According to rev-vdW-DF2, trigonal HfSSe (P3m1, no. 156) (-3% uniaxial strain along [0001]) has an atomic volume of 22.6 A^3/atom.
According to GGA-PBE, tetragonal O$_2$Sc$_2$Se (I4/mmm, no. 139) has a hole effective mass m$_h$* harmonically averaged over directions of 0.501 m_e, an arithmetic mean of the Voigt and Reuss shear moduli of 27.45 GPa, a Young's modulus (Voigt–Reuss–Hill average) of 75.26 GPa, an elastic modulus C$_{11}$ of 223.5 GPa and an elastic modulus C$_{12}$ of 58.70 GPa.
At the PET-OMAD-S (machine-learned potential) level, 15R-CSi (+1% uniaxial strain along [0001]) shows an atomic volume of 10.4 A^3/atom. Experiment gives unstrained CSi (P3m1) a volume of 10.35 Å³/atom (diffraction).
At the GGA-PBE level, rhombohedral C$_3$Cd$_2$Sn$_2$ (R3m, no. 160) (remark: doubtful: it includes the strain energy of another functional's geometry) shows a formation energy of 1.14 eV/atom.
According to PBEsol+D3(BJ), RbBr (Pm-3m) has a static dielectric constant ε$_0$ of 6.6. In the lab, RbBr (phase not stated) shows a static permittivity of 4.9 (single crystal, 293 K, at 1 kHz).
According to LDA, C (Fmmm) (+2% uniaxial strain along [100]) has an atomic volume of 8.5 A^3/atom. In the lab, unstrained C (Fmmm) shows a volume of 8.74 Å³/atom (diffraction).
According to r²SCAN, Al4PAs2Sb (R3m) (+1% uniaxial strain along [0001]) has a wavenumber of the lowest-lying optical phonon at the Brillouin zone centre (negative if imaginary) of 54.29 cm^-1.
At the PW91 level, L10 FeNi (P4/mmm, no. 123) (started as P4/mmm) shows a density of states within about 0.2 eV of the Fermi energy of 0.634 states/eV per atom, a mean Fermi speed of 4.520 10⁵ m/s, an electron spin polarization in an energy window around E$_F$ of -43.31 % and a maximum local spin moment of 2.666 μ_B. Experiment gives Fe0.5Ni0.5 (alloy, Fm-3m) an ordered moment of 2.6 μB (for Fe, neutron diffraction and magnetometry).
According to GGA-PBEsol, K5AgTe3 (P-62m) (on the lattice of K5AgSe3) (remark: without LO-TO splitting) has a maximum zone-center phonon frequency (no LO-TO splitting) of 208 cm^-1.
At the GGA-PBEsol level, Mn3ZnO4 (R-3m) shows a density of states within about 0.2 eV of the Fermi energy of 0.422 states/eV per atom, an electron spin polarization in an energy window around E$_F$ of 56.97 % and a maximum local spin moment of 3.967 μ_B.
At the GW (G₀W₀@PBEsol) level, trigonal MgTe$_3$Zn$_2$ (P3m1, no. 156) shows a computed band gap of 2.25 eV.
At the r²SCAN level, trigonal AlAs$_2$Ga$_2$P (P3m1, no. 156) (+1.5% biaxial strain in the (11-20) plane, other dimensions held) shows a hole effective mass m$_h$* harmonically averaged over directions of 0.174 m_e, an elastic strain energy of 5.800 meV/atom and an average of the two in-plane principal stresses (tension taken as positive) of 2.730 GPa.
According to PBE+D3(BJ), trigonal Se$_6$Sn$_2$V (P-3m1, no. 164) has a magnetic moment of 0.13 μB/atom.
At the PBE+U level, rhombohedral Co$_2$Gd$_3$Ni$_7$ (R-3m, no. 166) shows a magnetic moment of 1.47 μB/atom.
According to GGA-PBEsol, rhombohedral Ni$_3$PtSi$_4$ (R3, no. 146) has a formation energy of -0.43 eV/atom.
According to r²SCAN, sinoite (N$_2$OSi$_2$) (-2.4% biaxial strain in the (001) plane, other dimensions held) has a computed minimum direct band gap of 6.082 eV.
According to r²SCAN, AgCuPdAl (F-43m) has a density of states within about 0.2 eV of the Fermi energy of 0.309 states/eV per atom and a mean Fermi speed of 11.34 10⁵ m/s.
At the SevenNet-0 (machine-learned potential) level, trigonal Al$_2$NP (P3m1, no. 156) shows an elastic modulus C$_{44}$ of 40.37 GPa, a polycrystalline Poisson's ratio ν (Hill average) of 0.329, a H$_V$ (empirical estimate) of 5.257 GPa, an isotropic aggregate V$_P$ of 7.037 km s⁻¹, an isotropic aggregate V$_S$ of 3.554 km s⁻¹ and a Debye temperature from elastic constants of 482.1 K.
According to GGA-PBEsol, orthorhombic CoHfNiSi$_2$ (F222, no. 22) (I-4m2 order) has an atomic volume of 13.1 A^3/atom.
At the GGA-PBE level, Dy3Mn6Al2 (I-42m) shows a lattice parameter a of 9.198 Å and a unit-cell parameter c of 9.248 Å.
According to GGA-PBEsol, cubic CuSn$_2$ (Fm-3m, no. 225) (remark: without LO-TO splitting) has a maximum zone-center phonon frequency (no LO-TO splitting) of 133 cm^-1.
According to GGA-PBE, orthorhombic Al$_2$AsB$_2$N$_3$ (Pmm2, no. 25) (remark: doubtful: it includes the strain energy of another functional's geometry) has a formation energy of 0.04 eV/atom.
At the CHGNet 0.3.0 (machine-learned potential) level, cubic MgO$_3$V (Pm-3m, no. 221) shows an arithmetic mean of the Voigt and Reuss shear moduli of 44.81 GPa, a Young's modulus (Voigt–Reuss–Hill average) of 124.3 GPa, an elastic modulus C$_{11}$ of 227.7 GPa, an elastic modulus C$_{12}$ of 160.6 GPa, an elastic modulus C$_{44}$ of 54.35 GPa and a polycrystalline Poisson's ratio ν (Hill average) of 0.387.
At the SevenNet-l3i5 (machine-learned potential) level, rhombohedral Al$_2$CeO$_6$Pb (R32, no. 155) (-2.4% biaxial strain in the (0001) plane) shows an elastic strain energy of 16.36 meV/atom and an average of the two in-plane principal stresses (tension taken as positive) of -10.15 GPa.